DFT results

Compound & Symmetry & System & Theory & Result & experiment \\
\hline
w-InN & - & NM calculation & r2SCAN+rVV10 & atomic volume 15.5 Å^3/atom & InN (P63mc): volume = 15.39 Å³/atom (diffraction) \\
CsTmW2O8 (cesium thulium tungsten oxide) & P-3m1 & - & HSE06 & density 5.07 g/cm3; energy relative to the most stable decomposition products -26 meV/atom & - \\
Sc7Hg2Te2 (scandium mercury telluride) & Imm2 & elements: metals & r²SCAN & lowest E_f (antisite pair) 0.77 eV & - \\
ZnInGaO4 (zinc indium gallium oxide) & Cmcm & - & HSE06 & computed direct band gap 2.82 eV; computed band gap with SOC 2.74 eV & ZnInGaO4 (R-3m): band gap = 3.27 eV (powder, optical gap) \\
Ba5In2I2 & Cmce & - & r2SCAN+rVV10 & magnetic moment per atom 0.00 μ_B/atom & - \\
beta-V2N & P-31m & neutral N vacancy, N-rich & r²SCAN & formation energy 3.68 eV & - \\
NaAgO (sodium silver oxide) & I4/mmm & - & HSE06 & magnetic moment per atom 0.00 μ_B/atom & - \\
hexagonal CsMnF3 & P63/mmc & gap: HSE06, wavelength: 589, thickness: 500 & an independent-particle absorption spectrum (r2SCAN+U, shifted to HSE06's gap) & computed energy of the absorption threshold above the fundamental gap 0.97 eV; real part of the complex refractive index at 589 nm 1.57; birefringence Δn at 589 nm 0.002 & refractive index = 1.527 (powder, at 589 nm, in the basal plane, grain immersion) \\
intermetallic In5Bi3 & I4/mcm & (1 0 1)-oriented surface & RPBE & γ_surf 0.15 J m-2 & - \\
Zn2SnS4 & I-42m & - & r²SCAN & atomic volume 22.5 Å^3/atom & - \\
KLiSi2O5 & P2_1 & - & r²SCAN & modulus of elasticity in shear 36 GPa; Young's modulus 85 GPa & - \\
Ba8HfTi7O24 (barium hafnium titanium oxide) & I4/mmm & - & r²SCAN & magnetic moment per atom 0.00 μ_B/atom & - \\